| compound | space group | system | functional | remark | result | observed |
|---|---|---|---|---|---|---|
| YScAl2N4 | C2/m, monoclinic | biaxially strained by +2.4% in the (010) plane | DFT-r2SCAN | - | lattice parameter a 10.42 Å; cell parameter along the b axis 3.052 Å; c-axis lattice parameter 5.664 Å; ρ 4.550 g/cm³; mean NN distance 2.107 Å; shortest bond length from N to its first coordination sphere 2.045 Å | - |
| RbNa2TaSe4 | I-42m, tetragonal | pressurized to 8 GPa | DFT-PBEsol | - | theoretical band-gap energy 1.69 eV | - |
| Ag2HgGaF6 | C2/m, monoclinic | - | MGGAC | - | average DOS within approximately ±0.2 eV of the Fermi level 0.220 states/eV per atom | - |
| Pd5Hf | Cmmm, orthorhombic | cell parameters taken from Pd5Zn | r2SCAN+rVV10 | - | average DOS within approximately ±0.2 eV of the Fermi level 0.399 states/eV per atom | - |
| K2Mg2Si2O7 | P-31m, trigonal | - | DFT-HSE06 | - | lattice parameter a 5.091 Å; c-axis lattice parameter 6.588 Å; ρ 3.312 g/cm³; mean NN distance 1.881 Å | - |
| InZrTe | P4/nmm, tetragonal | - | DFT-PBEsol | - | average DOS within approximately ±0.2 eV of the Fermi level 0.524 states/eV per atom; second-order elastic constant C11 47.30 GPa; second-order elastic constant C12 58.38 GPa; second-order elastic constant C13 13.87 GPa; second-order elastic constant C33 39.43 GPa; second-order elastic constant C44 -11.14 GPa | - |
| Pb2HfOS3 | Immm, orthorhombic | cell parameters taken from Ba2HfOS3 | MACE-MPA-0 (machine-learned potential) | without LO-TO splitting | highest phonon wavenumber at q = 0 (without LO–TO splitting) 308 cm⁻¹ | - |
| ZrO2 | C2/m | - | DFT (LDA) | - | cell volume per atom 14.5 Å³ per atom | ZrO2 (P21/c): volume = 11.73 Å³/atom (298 K, diffraction) |
| Fr2NaGaCl6 | Fm-3m | - | r2SCAN+D3(BJ)-ATM | - | effective mass of electrons 0.47 m₀ | - |
| K2CuIrH6 | P-3m1 | +1% biaxial strain in the (0001) plane, other dimensions held | PBEsol+SOC | - | softest optical mode frequency at q = 0 (negative if unstable) -44.45 cm⁻¹ | - |
| Ti2Ta3WC3 | P3m1, trigonal | - | DFT-PBEsol | - | enthalpy of formation -0.60 eV per atom | - |
| MgLa2GeO6 | C2/m, monoclinic | - | MACE-MPA-0 (machine-learned potential) | - | Voigt–Reuss–Hill shear modulus 66.15 GPa; aggregate Young's modulus Y (VRH) 172.9 GPa; Hill-averaged Poisson ratio 0.307; longitudinal sound velocity vl (polycrystalline) 6.058 km s⁻¹; aggregate shear-wave velocity VS 3.195 km s⁻¹; Debye characteristic temperature from elastic data 463.7 K | - |
| Y2C3N6 | C2/m, monoclinic | (001) biaxial strain, ε∥ = -4.5%, ε⊥ = 0 | DFT-PBEsol | - | theoretical minimum vertical band gap 2.408 eV | - |
| NaAcSbH | P-6m2, hexagonal | +2% axial strain in the [0001] direction | DFT-PBEsol | without LO-TO splitting | highest phonon wavenumber at q = 0 (without LO–TO splitting) 818 cm⁻¹ | - |
| HfCuGe | P63/mmc, hexagonal | - | DFT-r2SCAN | - | ρ 10.98 g/cm³; mean NN distance 2.532 Å; lattice parameter a 4.088 Å; c-axis lattice parameter 6.575 Å; mean bond length between the Hf site and its 12 nearest neighbours 2.876 Å | - |
| AgLaCoAl2 | P4/mmm, tetragonal | - | DFT-PBEsol | - | softest optical mode frequency at q = 0 (negative if unstable) -62.37 cm⁻¹ | - |
| TaPtCoAl | P4mm | - | DFT-PBEsol | - | cell volume per atom 13.7 Å³ per atom | - |
| Hf8Rh2AgAu | I4/mmm, tetragonal | biaxially strained by -3% in the (110) plane | DFT-r2SCAN | without LO-TO splitting | highest phonon wavenumber at q = 0 (without LO–TO splitting) 185 cm⁻¹ | - |
| Al2PTaO8 | Cmmm, orthorhombic | - | r2SCAN+D3(BJ) | - | cell volume per atom 9.1 Å³ per atom | - |
| AcAg2BSe2S2 | C2 | - | DFT-r2SCAN | - | ρ 6.490 g/cm³; mean NN distance 2.271 Å; lattice parameter a 9.409 Å; cell parameter along the b axis 7.569 Å; c-axis lattice parameter 6.736 Å; interaxial angle β in the conventional cell 133.9 deg | - |
| AlB2-type MoB2 | - | - | OFR2 | - | average DOS within approximately ±0.2 eV of the Fermi level 0.501 states/eV per atom; average electron speed at the Fermi level 6.259 10⁵ m/s | - |
| P | Amm2, orthorhombic | biaxially strained by +1% in the (001) plane | r2SCAN+D3(BJ) | - | lattice parameter a 3.273 Å; cell parameter along the b axis 10.04 Å; c-axis lattice parameter 7.803 Å; ρ 2.407 g/cm³; mean NN distance 2.176 Å; shortest bond length from P to its first coordination sphere 2.141 Å | unstrained P (phase not stated): density = 1.82 g/cm³ (300 K) |
| Ti2PdAl3 | R-3m, rhombohedral | - | HISS | - | average DOS within approximately ±0.2 eV of the Fermi level 0.286 states/eV per atom; electron spin polarization in an energy window around EF -30.16 %; largest on-site spin moment 1.211 μB | - |
| rock-salt ScSe | Fm-3m | - | DFT-PBEsol | - | cell volume per atom 19.7 Å³ per atom | volume = 20.09 Å³/atom (diffraction) |